First-principles data

NaZnSeH (R-3m, #166) by HSE06 hybrid DFT -> computed band gap 3.24 eV
beta-BBO, under uniaxial strain of +1% in the [0001] direction by M11 -> computed band gap 11.65 eV [measured: unstrained BaB2O4 (R3c): optical gap = 6.43 eV]
HfZr₂Ru₄Ge₂Si₂ (Immm, #71) by HSE06 hybrid DFT -> computed band gap 0.00 eV
MgY₂Ni₄Si₃ (P-4m2, #115), +1.5% (110) biaxial strain, out-of-plane dimension fixed by rMGGAC -> computed band gap 0.00 eV